{"compound": "CeSi", "space_group": "Pnma", "method": "optB86b-vdW", "volume [Å³ per atom]": 23, "experiment": "volume 24.42 Å³/atom (diffraction)"}
{"compound": "LaPt", "space_group": "Cmcm", "method": "revTPSS", "volume [Å³ per atom]": 25}